Simulation summary

orthorhombic MnPO4 (manganese(III) phosphate) in Pnma was studied in r2SCAN+U, where its largest atomic moment equals 3.30 μB, its magnetisation equals 0.00 T and its lead of parallel spins over the best other order equals -10 meV per magnetic atom.
Experiment gives CoFe2O4 (Fd-3m) a saturation magnetisation of 0.5 T (inverse spinel, 290 K, saturation flux density). cubic spinel cobalt ferrite was studied in r2SCAN+U, where its largest atomic moment equals 4.00 μB, its magnetisation equals 1.08 T and its lead of parallel spins over the best other order equals -93 meV per magnetic atom.
Within r²SCAN, Cd15MnSi16N32 in P1 (remark: the magnetic order is undecided) is found to have a largest atomic moment of 4.06 μB, a magnetisation of 0.08 T and a lead of parallel spins over the best other order of 0.0 meV per magnetic atom.
As measured, LuMn2Ge2 (I4/mmm) has an ordered moment of 2.32 μB (polycrystal, for Mn, 2 K, neutron powder diffraction). Within r²SCAN, tetragonal LuMn2Ge2 in I4/mmm is found to have a largest atomic moment of 3.37 μB, a magnetisation of 0.00 T, a size of the spin polarisation at Fermi level of 0.00 % and a lead of parallel spins over the best other order of -35 meV per magnetic atom.
orthorhombic CaFe2O(AsO4)2 in Pnma was studied in r2SCAN+U, where its largest atomic moment equals 4.04 μB, its magnetisation equals 0.00 T and its lead of parallel spins over the best other order equals -81 meV per magnetic atom.
Within r2SCAN+rVV10, monoclinic CrSbSe4 in P2/m (remark: the magnetic order is undecided) is found to have a largest atomic moment of 2.80 μB, a magnetisation of 0.00 T, a size of the spin polarisation at Fermi level of 0.00 % and a lead of parallel spins over the best other order of -3 meV per magnetic atom.
Within r2SCAN+rVV10, orthorhombic Y2Co2Al in Immm (remark: the magnetic order is undecided) is found to have a largest atomic moment of 1.23 μB, a magnetisation of 0.00 T, a size of the spin polarisation at Fermi level of 0.00 % and a lead of parallel spins over the best other order of -1 meV per magnetic atom.
cubic ZnMn2Se4 in Fd-3m was studied in r²SCAN, where its largest atomic moment equals 3.97 μB, its magnetisation equals 0.62 T, its size of the spin polarisation at Fermi level equals 100 % and its lead of parallel spins over the best other order equals 65 meV per magnetic atom.
Within r²SCAN, orthorhombic Hf2VFeAl2 in Cmcm is found to have a largest atomic moment of 2.47 μB, a magnetisation of 0.03 T and a size of the spin polarisation at Fermi level of 1 %.
Within r²SCAN, La4RhSi5O18 in P1 (remark: the magnetic order is undecided) is found to have a largest atomic moment of 0.45 μB, a magnetisation of 0.03 T and a lead of parallel spins over the best other order of 0.0 meV per magnetic atom.
monoclinic Hf8TaTe7Se32 in C2/m was studied in vdW-DF-cx (remark: the magnetic order is undecided), where its largest atomic moment equals 0.29 μB and its magnetisation equals 0.01 T.
Within r2SCAN+rVV10, tetragonal CaLaN4 in P4/mmm is found to have a largest atomic moment of 0.19 μB, a magnetisation of 0.00 T, a size of the spin polarisation at Fermi level of 0.00 % and a lead of parallel spins over the best other order of -8 meV per magnetic atom.
triclinic Sr8Zr7RuO24 in P-1 was studied in r2SCAN0 (remark: the magnetic order is undecided), where its largest atomic moment equals 1.21 μB, its magnetisation equals 0.04 T and its lead of parallel spins over the best other order equals 0.0 meV per magnetic atom.
rhombohedral Co3Ru4 in R-3m was studied in r²SCAN (remark: the magnetic order is undecided), where its largest atomic moment equals 1.97 μB, its magnetisation equals 0.16 T, its size of the spin polarisation at Fermi level equals 7 % and its lead of parallel spins over the best other order equals -36 meV per magnetic atom.
Experimentally, Y6Fe23 (Fm-3m) has a saturation moment per atom of 1.49 μB (Th6Mn23 type, bulk magnetization). Within r²SCAN, Th6Mn23-type Y6Fe23 in Fm-3m is found to have a largest atomic moment of 2.87 μB, a magnetisation of 1.43 T, a size of the spin polarisation at Fermi level of 9 % and a lead of parallel spins over the best other order of 49 meV per magnetic atom.
Within r²SCAN, tetragonal Gd2Hg in I4/mmm is found to have a largest atomic moment of 7.47 μB, a magnetisation of 2.19 T, a size of the spin polarisation at Fermi level of 13 % and a lead of parallel spins over the best other order of 42 meV per magnetic atom.
Within r2SCAN+rVV10, wolframite-type manganese molybdate in P2/c is found to have a largest atomic moment of 3.93 μB, a magnetisation of 0.00 T and a lead of parallel spins over the best other order of -40 meV per magnetic atom.
Within r²SCAN, orthorhombic Mn5Ge in Cmmm (remark: the magnetic order is undecided) is found to have a largest atomic moment of 3.72 μB, a magnetisation of 0.33 T and a size of the spin polarisation at Fermi level of 2 %.
Sc11Cu4In9 in Cmmm was studied in r²SCAN (remark: the magnetic order is undecided), where its largest atomic moment equals 0.25 μB, its magnetisation equals 0.00 T, its size of the spin polarisation at Fermi level equals 0.00 % and its lead of parallel spins over the best other order equals -3 meV per magnetic atom.
monoclinic CaCo4O8 in C2/m was studied in r2SCAN+U, where its largest atomic moment equals 1.02 μB, its magnetisation equals 0.00 T and its lead of parallel spins over the best other order equals -20 meV per magnetic atom.
Within r²SCAN, Co2Ni in Pnma is found to have a largest atomic moment of 2.01 μB, a magnetisation of 1.60 T, a size of the spin polarisation at Fermi level of 68 % and a lead of parallel spins over the best other order of 161 meV per magnetic atom.
Within r²SCAN, LiPb2NiO6 in P1 (remark: the magnetic order is undecided) is found to have a largest atomic moment of 0.83 μB, a magnetisation of 0.10 T, a size of the spin polarisation at Fermi level of 68 % and a lead of parallel spins over the best other order of 0.0 meV per magnetic atom.
Within r²SCAN, rhombohedral Y6N in R-3 is found to have a largest atomic moment of 0.16 μB, a magnetisation of 0.00 T, a size of the spin polarisation at Fermi level of 0.00 % and a lead of parallel spins over the best other order of -20.4 meV per magnetic atom.
Within r²SCAN, orthorhombic Co47Ga16Sb in Fmm2 (remark: the magnetic order is undecided) is found to have a largest atomic moment of 2.19 μB, a magnetisation of 1.20 T, a size of the spin polarisation at Fermi level of 45 % and a lead of parallel spins over the best other order of 35 meV per magnetic atom.
triclinic Ca5Y3Mn3Ti5O24 in P1 was studied in r2SCAN+U (remark: the magnetic order is undecided), where its largest atomic moment equals 3.36 μB, its magnetisation equals 0.31 T and its lead of parallel spins over the best other order equals 0.0 meV per magnetic atom.
Within r²SCAN, cubic Y12Co6Te in Im-3 is found to have a largest atomic moment of 0.95 μB, a magnetisation of 0.05 T, a size of the spin polarisation at Fermi level of 56 % and a lead of parallel spins over the best other order of 6 meV per magnetic atom.
tetragonal Fe2WO6 in P42/mnm was studied in r2SCAN+U, where its largest atomic moment equals 3.99 μB, its magnetisation equals 0.00 T and its lead of parallel spins over the best other order equals -96 meV per magnetic atom.
Within r2SCAN+rVV10, monoclinic CaYO2(O2) in Cm is found to have a largest atomic moment of 0.31 μB, a magnetisation of 0.00 T and a lead of parallel spins over the best other order of -2 meV per magnetic atom.
BaIr2O6 in P-31m was studied in HSE06, where its largest atomic moment equals 0.72 μB and its magnetisation equals 0.00 T.
rhombohedral Ta2Cr2C3 in R-3m was studied in r²SCAN, where its largest atomic moment equals 1.99 μB, its magnetisation equals 0.00 T, its size of the spin polarisation at Fermi level equals 0.00 % and its lead of parallel spins over the best other order equals -129 meV per magnetic atom.
Experiment gives Ni0.5Pt0.5 (alloy, Fm-3m) an ordered moment of 0.28 μB (for Ni, magnetic diffuse neutron scattering). Experiment gives NiPt (disordered, Fm-3m) a saturation moment per atom of 0.25 μB (disordered, vibrating sample magnetometer). CuAu-type NiPt was studied in OFR2, where its largest atomic moment equals 0.78 μB, its magnetisation equals 0.49 T, its size of the spin polarisation at Fermi level equals 57 % and its lead of parallel spins over the best other order equals 33 meV per magnetic atom.
Within r2SCAN+U, tetragonal BaCo2V2O8 (barium cobalt vanadate) in I41/acd is found to have a largest atomic moment of 2.59 μB, a magnetisation of 0.00 T and a lead of parallel spins over the best other order of -12 meV per magnetic atom.